At the MACE-MPA-0 (machine-learned potential) level, Ag1 Lu1 Se3 Sr1 (Cmcm, orthorhombic) (remark: without LO-TO splitting) shows a highest zone-center phonon of 184 cm-1. At the CAM-B3LYP level, K2 Rb2 S1 Se1 (Pmn2_1, orthorhombic) shows a theoretical smallest direct gap of 5.701 eV. According to r2SCAN, CdHgS2 (P-4m2) (at 8 GPa) has a volume of 23 Å³/atom. According to r2SCAN, La2ZrTaGe2 (Immm) has a density of 7.839 g/cm³, a mean distance to the nearest neighbour of 2.910 Å, a lattice constant a of 3.953 Å, a lattice constant b of 4.345 Å, a lattice constant c of 17.14 Å and a mean distance from the Ta site to its 8 nearest neighbours of 2.854 Å. According to EAM (force field), Ag1 Pt5 (P4/mmm, tetragonal) (remark: without LO-TO splitting) has a highest zone-center phonon of 169 cm-1. At the mBJ level, Ge1 Hf1 O8 Si2 (Cmm2, orthorhombic) shows an electron effective mass of 0.47 m_e. At the HSE06 level, Ag2 As4 Ba3 Cd2 (P-3m1, trigonal) (remark: without LO-TO splitting) shows a highest zone-center phonon of 167 cm-1. According to PBEsol, SrAuSi (P-6m2) has an elastic constant C13 of 43.47 GPa, an elastic constant C33 of 72.65 GPa, an elastic constant C44 of 29.85 GPa, a Drude plasma energy (mean over directions) of 4.923 eV, a Drude plasma energy (in the basal plane) of 5.745 eV and a Drude plasma energy (along c) of 2.590 eV. Measurements on As1 Cu1 Mn1 (tetragonal Cu2Sb type, P4/nmm) find an ordered moment of 3.6 μB (film, for Mn, 300 K, neutron diffraction). According to MS-B86bl, As1 Cu1 Mn1 (P4/nmm, tetragonal) ((001) plane strained biaxially by -2%) (remark: not the ground state) has a density of states within about 0.2 eV of the Fermi level of 0.557 states/eV per atom, a spin polarisation near the Fermi level of -14.48 % and a largest spin moment on one atom of 3.210 μB. At the r2SCAN level, Ag3 C3 N3 S1 Te2 (Cm, monoclinic) shows an electron effective mass of 0.40 m_e. At the PET-OMAD-S (machine-learned potential) level, Al3 As2 In1 Sb2 (R3m, rhombohedral) shows a bulk modulus of 55 GPa. At the vdW-DF-cx level, MgLaAg2 (Fm-3m) shows a volume of 23 Å³/atom. At the r2SCAN level, Bi2 Mg1 O4 (C2/m, monoclinic) shows a mean distance from Bi to its 3 nearest neighbours of 2.180 Å. At the r2SCAN level, In1 N1 Sc2 Y1 (P4/mmm, tetragonal) (+1.5% axial strain in the [110] direction) shows a lowest optical phonon at the zone centre (negative if imaginary) of 111.9 cm⁻¹. According to HSE03, C1 Mg1 Sc1 Sn1 Ti1 (Pmmm, orthorhombic) (remark: without LO-TO splitting) has a highest zone-center phonon of 605 cm-1. According to r2SCAN, FrYSe2 (R-3m) (+1.6% uniaxial strain along [11-20], other dimensions held) has a lowest optical phonon at the zone centre (negative if imaginary) of 45.83 cm⁻¹. At the r²SCAN+D4 level, As1 Ga2 In1 N2 (P3m1, trigonal) shows a volume of 16 Å³/atom. According to r²SCAN+rVV10, Co1 Ga1 Ni2 (P4/mmm, tetragonal) has a density of states within about 0.4 eV of the Fermi level of 0.609 states/eV per atom, a spin polarisation near the Fermi level of -54.79 % and a largest spin moment on one atom of 1.778 μB. In experiments on unstrained RuGe (B20 cubic, P213), the band gap is 0.15 eV (ceramic, electrical resistivity). At the BEEF-vdW level, B20 RuGe (P213) (+2% uniaxial strain along [111], other dimensions held) (remark: doubtful: the gap is so narrow that the bands may be crossed or inverted) shows a theoretical smallest direct gap of 0.192 eV. At the PBEsol level, Ag2ZnGeS2Te2 (Fmm2) shows a shear modulus (Hill average) of 12.47 GPa, a Young's modulus (Hill average) of 34.86 GPa, a Poisson's ratio (Hill average) of 0.398, a longitudinal speed of sound in a polycrystal of 3.628 km/s, a transverse speed of sound in a polycrystal of 1.494 km/s and an elastic Debye temperature of 172.2 K. At the PBEsol level, Mo1 Ni4 (R-3m, rhombohedral) (remark: without LO-TO splitting) shows a highest zone-center phonon of 291 cm-1. At the r2SCAN level, Ag3 Al1 Ga2 S6 (P31m, trigonal) shows a highest zone-centre vibration of the computed cell of 389.2 cm⁻¹ and an energy of mixing from AgAlS2 and AgGaS2 in the P3m1 structure of 1.580 meV/atom. At the optB88-vdW level, In1 Mg2 Zr1 (P4/mmm, tetragonal) (remark: doubtful) shows a mean Fermi velocity of 4.300 10⁵ m/s. At the DD-RSH-CAM level, Al3 As1 P1 Sb1 (C222_1, orthorhombic) shows a theoretical band gap of 1.8 eV.